DFT results

* PdPbF6 (R-3): PBEsol (remark: without LO-TO splitting) maximum zone-center phonon frequency (no LO-TO splitting) 546 cm⁻¹
* rock-salt niobium monocarbide: r2SCAN (remark: without LO-TO splitting) maximum zone-center phonon frequency (no LO-TO splitting) 511 cm⁻¹; vs measured: zone-centre TO phonon 17 THz (zone-centre optical mode, TO and LO not distinguished)
* tantala (Ta2O5) (C2/m), ε_biax = -1% in the (100) plane: PBEsol (remark: without LO-TO splitting) maximum zone-center phonon frequency (no LO-TO splitting) 998 cm⁻¹
* Ga4AsPSb2 (I-4), uniaxially strained by +1% along [100]: r2SCAN (remark: without LO-TO splitting) maximum zone-center phonon frequency (no LO-TO splitting) 339 cm⁻¹
* anti-ReO3 copper(I) nitride, uniaxially strained by -1.5% along [111]: r2SCAN (remark: without LO-TO splitting) maximum zone-center phonon frequency (no LO-TO splitting) 673 cm⁻¹; vs measured: Cu3N (cubic anti-ReO3, Pm-3m): highest zone-centre phonon 629.1 cm⁻¹ (film, FTIR reflectivity and transmissivity)
* CdI2-type SiS2 (P-3m1): PET-OMAD-S+D3(BJ) (machine-learned potential) (remark: without LO-TO splitting) maximum zone-center phonon frequency (no LO-TO splitting) 578 cm⁻¹; vs measured: SiS2 (bulk chain structure of edge-sharing tetrahedra, Ibam): highest zone-centre phonon 630 cm⁻¹ (Raman)
* GdCuMnGe2 (I-4m2), -3.6% biaxial strain in the (100) plane: SevenNet-l3i5 (machine-learned potential) (remark: without LO-TO splitting) maximum zone-center phonon frequency (no LO-TO splitting) 237 cm⁻¹
* Zr2SnS2Se4 (P3m1): rVV10 (remark: without LO-TO splitting) maximum zone-center phonon frequency (no LO-TO splitting) 303 cm⁻¹
* magnesium metagermanate (MgGeO3) (C2/m): rigid-ion Morse (force field) (remark: without LO-TO splitting) maximum zone-center phonon frequency (no LO-TO splitting) 886 cm⁻¹; vs measured: MgGeO3 (R-3): highest zone-centre phonon 719 cm⁻¹ (powder, 293 K, Raman spectroscopy)
* Cs2CdS2 (Ibam), ε_biax = +1.6% in the (010) plane: r2SCAN (remark: without LO-TO splitting) maximum zone-center phonon frequency (no LO-TO splitting) 263 cm⁻¹
* MnP-type vanadium monosulfide, ε_biax = +1% in the (001) plane: CHGNet 0.3.0 (machine-learned potential) (remark: without LO-TO splitting) maximum zone-center phonon frequency (no LO-TO splitting) 386 cm⁻¹
* Ba2HfTiRh2As4 (C222): PBEsol (remark: without LO-TO splitting) maximum zone-center phonon frequency (no LO-TO splitting) 298 cm⁻¹
* PbCd2SeTe2 (Cm), uniaxially strained by +0.75% along [010]: PBEsol (remark: without LO-TO splitting) maximum zone-center phonon frequency (no LO-TO splitting) 180 cm⁻¹
* Hf4PtPd (P4/mmm): PET-OMAD-S (machine-learned potential) (remark: without LO-TO splitting) maximum zone-center phonon frequency (no LO-TO splitting) 169 cm⁻¹
* HfPtPd2 (P4/mmm): BEEF-vdW (remark: without LO-TO splitting) maximum zone-center phonon frequency (no LO-TO splitting) 191 cm⁻¹
* Hg4SSe3 (P-43m): PBEsol (remark: without LO-TO splitting) maximum zone-center phonon frequency (no LO-TO splitting) 236 cm⁻¹